Calculated properties

Formula & Space group & Case & Method & Theoretical band gap E_g [eV] & experiment \\
\hline
tetragonal lead titanium oxide & - & -1.2% strain applied along the [100] axis & r²SCAN & 2.26 & - \\
tetragonal titanium dihydride & - & - & vdW-DF2 & 0.00 & TiH2 (phase not stated): band gap = 0 eV (a metal, no gap) \\
half-Heusler TiPtGe & #216 & under biaxial strain of -0.5% in the (111) plane & GGA-PBEsol & 0.87 & - \\
HfPtS4 & P2/m & +3% biaxial strain in the (100) plane, other dimensions held & HSE06@PBE & 1.40 & - \\
CdIn2SnO6 & #164 & - & HSE & 0.72 & - \\
rubidium auride (RbAu) & #221 & under biaxial strain of -3% in the (001) plane & PBE0 & 0.00 & - \\
anatase (titania) & - & +2% strain along [001], no Poisson relaxation & HSE & 3.67 & unstrained TiO2 (I41/amd): band gap = 3.4 eV \\
Zr2CrSi6 & #21 & fixed Ti2CrSi6 cell & r2SCAN+rVV10 & 0.00 & - \\